Calculated properties

crystal	symmetry	case	theory	remark	result	measured
Hf2ZrC2N	No. 164	(10-10) surface, 5.6-Å-thick slab	r2SCAN	-	mean nearest-neighbour (NN) spacing 2.086 Å; vertical distance between the film's topmost and bottommost nuclei 4.323 Å; minimum interatomic distance 2.052 Å	-
TaRhP	Pnma	(010) surface, 3.7 Å film	r2SCAN+SOC	-	calculated VBM–CBM gap 0.00 eV	bulk TaRhP (C37 (Co2Si type), Pnma): band gap = 0 eV (a metal, no gap)
In4SeS3	-	ultrathin sheet	vdW-DF-C09	-	calculated VBM–CBM gap 1.90 eV	-
MnAgIn2Se2S2	No. 42	-	v2-sregTM	-	DOS within ~0.4 eV of EF 0.300 states/eV per atom; near-EF spin polarization -46.15 %; maximum site-projected spin moment 4.019 Bohr magnetons	-
InGa2P2As	No. 44	-	PET-OMAD-S (machine-learned potential)	-	bulk modulus B 69 GPa	-
VIn3Ga	No. 166	-	MACE-MPA-0 (machine-learned potential)	-	mean atomic volume 23.5 Å3/atom	-
Hf2CoNiSi2	No. 160	neutral cobalt monovacancy (V_Co), 24-atom host supercell, chemical potentials taken from the elemental phases	r2SCAN	-	formation enthalpy 0.36 eV	-
PdZnF6	No. 148	(11-20) surface, 12.5-Å-thick slab	WC	-	VBM depth below vacuum 8.34 eV	-
TaPO5	No. 129	-	optB88-vdW	-	mean atomic volume 12.0 Å3/atom	TaPO5 (P21/c): volume = 14.08 Å³/atom (diffraction)
K4ZnAsP	No. 160	-	PBEsol	doubtful	orientationally averaged effective hole mass (harmonic average) 2.252 m_e	-
ikunolite (Bi4S3)	-	neutral sulfur monovacancy (V_S) (6-fold site), supercell of 28 atoms, under bismuth-rich conditions	r2SCAN+D3(BJ)	-	formation enthalpy 1.70 eV	-
Ga3NPSb	No. 156	-	PET-MAD-S 1.6 (machine-learned potential)	-	lowest zone-center optical phonon frequency (negative if imaginary) 49.05 cm⁻¹	-
MoPd5	No. 65	-	MEAM (force field)	without LO-TO splitting	highest phonon wavenumber at q = 0 (without LO–TO splitting) 234 cm⁻¹	-
MgLa3Al2	No. 164	neutral lanthanum monovacancy (V_La) (next to 4 Al and 4 Mg), 48-atom simulation cell	r2SCAN	-	DOS within ~0.4 eV of EF 0.737 states/eV per atom	-
Ti3FeCo2	No. 123	-	r2SCAN	doubtful	a-axis length 2.986 Å; lattice parameter c 8.953 Å; density 6.600 g/cc; mean nearest-neighbour (NN) spacing 2.574 Å; average distance between Co and its 13 nearest neighbours 2.742 Å	-
InGaAl8N10	No. 83	-	LDA	-	mean atomic volume 8.7 Å3/atom	-
AgCu7	No. 123	-	r2SCAN	-	heat of formation 0.05 eV per atom	-
YZrAs	No. 129	phosphorus substitutional on arsenic (P_As), 1 out of 8	LDA	-	DOS within ~0.4 eV of EF 0.820 states/eV per atom	-
MgPd6Zn5	No. 65	-	r2SCAN+D3(BJ)	-	DOS within ~0.4 eV of EF 0.246 states/eV per atom	-
Ca3Ga2Ge2	No. 71	(010) surface, 4.4-Å-thick slab	MACE-MPA-0 (machine-learned potential)	-	surface energy γ 0.72 J m⁻²	-
AgSbS	No. 62	(100) surface, 12.3-Å-thick slab	PBEsol	-	EA 4.44 eV	-
Mo3Ir	No. 223	titanium substitutional on molybdenum (Ti_Mo), 1 out of 24	HSE06	-	DOS within ~0.4 eV of EF 0.790 states/eV per atom	-
Ti4Nb3WCu4	I4mm	-	r2SCAN	-	DOS within ~0.4 eV of EF 0.792 states/eV per atom; formation energy referenced to the P4/nmm phases of TiWCu and TiNbCu 2.283 meV/atom	-
Co2AgAl4	No. 160	platinum substitutional on cobalt (Pt_Co) (3-fold site), 1 out of 8	PET-OMat-S (machine-learned potential)	-	substitution energy -1.41 eV	-